compound	space group	case	theory	mean atomic volume [Å³ per atom]	experiment
CuPS	Pmn21, No. 31	-	r²SCAN-L	16.3	-
Ag2SnSSe2	Cmc21, No. 36	-	DFT (r2SCAN)	26.6	-
KMg4SbBi2	P4/mmm	+0.8% uniaxial strain along [001]	PBEsol+D3(BJ)	29.1	-
RaMgPH	P3m1, No. 156	+0.5% biaxial strain in the (0001) plane	DFT (r2SCAN)	23.0	-
Zr3SiC	Pm-3m, No. 221	-	AM05	17.4	-
RhPtNiAl3 intermetallic	P3m1, No. 156	-1.5% biaxial strain in the (0001) plane	DFT (PBEsol)	12.9	-
ZnO (zinc oxide)	I4/m, No. 87	-	DFT (PBEsol)	14.0	ZnO (P63mc): volume = 11.90 Å³/atom (298 K, diffraction)
ottemannite (tin sesquisulfide)	-	-	DFT (r2SCAN)	24.9	volume = 23.34 Å³/atom (diffraction)